First-principles data

Within r2SCAN+rVV10, tetragonal NaCuHgSnSe4 (space group I-4) (+2.4% (110) biaxial strain) is found to have a volume of 27.7 Å³/atom.
orthorhombic Hg2ZnSeTe2 (space group Imm2) (-2.4% uniaxial deformation along [100]) was studied in r2SCAN, where its volume equals 30.7 Å³/atom.
Within r2SCAN-L, α-SnS is found to have a volume of 25.6 Å³/atom. When it is measured, the volume is 24.19 Å³/atom (diffraction).
Within PET-MAD-S 1.6 (machine-learned potential), orthorhombic GePb5C2 (space group Pmm2) is found to have a volume of 26.5 Å³/atom.
trigonal MgYIr2In2 (space group P-3m1) was studied in HSE06, where its volume equals 19.7 Å³/atom.
trigonal ordered Nb0.5Ta0.5SiC2 (space group P3m1) (-1.6% uniaxial deformation along [11-20]) was studied in HSE06, where its volume equals 12.1 Å³/atom.
rhombohedral Cu2MoBr6 (space group R-3) (-2.4% (0001) biaxial strain) was studied in rVV10, where its volume equals 25.3 Å³/atom.
Within PET-OMat-S (machine-learned potential), monoclinic ordered AgGaS1.5Te0.5 (space group C2) (+0.75% (010) biaxial strain) is found to have a volume of 24.4 Å³/atom.
Within PBE0, rhombohedral ordered Cd0.25Hg0.5Zn0.25Te (space group R3m) is found to have a volume of 33.6 Å³/atom.
Within r2SCAN, cubic ScPdNi4 (space group F-43m) (+3% uniaxial deformation along [110]) is found to have a volume of 12.7 Å³/atom.
Within HSE06, tetragonal Y3PdAg2 (space group P4/mmm) (at 1 gigapascals) is found to have a volume of 23.0 Å³/atom.
Within PBEsol, triclinic CuAuCdGeS3Te (space group P1) (at 1 gigapascals) is found to have a volume of 22.0 Å³/atom.
orthorhombic Ca2SnO4 (space group Pbam) was studied in r2SCAN, where its volume equals 13.0 Å³/atom. Measurements on it find a volume of 13.02 Å³/atom (diffraction).
cubic LaInF6 (space group Fm-3m) was studied in PBEsol, where its volume equals 21.2 Å³/atom.
Within LDA, rhombohedral TeSe2 (space group R-3m) (+1% uniaxial deformation along [1-100]) is found to have a volume of 26.8 Å³/atom.
Within TPSS, cubic ordered Sc3Si0.5Ge0.5C (space group Fm-3m) is found to have a volume of 17.4 Å³/atom.
Within r2SCAN, tetragonal ZrNbGe2Sb2 (space group P4mm) (-3% (001) biaxial strain) is found to have a volume of 19.3 Å³/atom.
Within optB88-vdW, cubic Ni7Cu (space group Fm-3m) is found to have a volume of 10.9 Å³/atom.
Within PBEsol, tetragonal Ag3Cu (space group I4/mmm) is found to have a volume of 15.4 Å³/atom.
Within MS2, TiZrMo4 (space group F-43m) is found to have a volume of 17.4 Å³/atom.
hexagonal AlZrSiN (space group P6_3mc) was studied in MACE-MPA-0 (machine-learned potential) (remark: doubtful: it relaxed to a cell whose proportions differ from the given one's by over 8%), where its volume equals 14.0 Å³/atom.
orthorhombic Ta2O5 (space group Pmmn) (at 10 gigapascals) was studied in HSE06, where its volume equals 13.2 Å³/atom. In experiments on Ta2O5 (Pmmm) at ambient pressure, the volume is 12.73 Å³/atom (diffraction).
Within vdW-DF, rhombohedral Ba2LaNbO6 (space group R-3) is found to have a volume of 17.1 Å³/atom. In the lab, Ba2LaNbO6 (C2/m) shows a volume of 15.61 Å³/atom (300 K, diffraction).
NaKAuAs (space group Ama2) was studied in PET-MAD-S 1.6 (machine-learned potential), where its volume equals 26.4 Å³/atom.
Within r2SCAN, monoclinic CsHS (space group P2_1/m) is found to have a volume of 31.1 Å³/atom.
tetragonal Nb7Pt (space group P4/mmm) was studied in r2SCAN+SOC, where its volume equals 17.6 Å³/atom.
Within MACE-MPA-0 (machine-learned potential), cubic HfAg2Zn (space group Fm-3m) is found to have a volume of 17.8 Å³/atom.
FeRuPt4 (space group Cmmm) was studied in SevenNet-l3i5 (machine-learned potential), where its volume equals 14.8 Å³/atom.
Within PBEsol, SrZrAg2Zn2 (space group P-3m1) is found to have a volume of 21.3 Å³/atom.
NaLi2SeCl (space group I4mm) was studied in SCAN+rVV10, where its volume equals 21.6 Å³/atom.
cubic Pd7Li (space group Fm-3m) was studied in MACE-MPA-0 (machine-learned potential), where its volume equals 15.2 Å³/atom.
Si3Ge2Sn (space group I-4m2) was studied in GFN1-xTB (tight binding), where its volume equals 24.1 Å³/atom.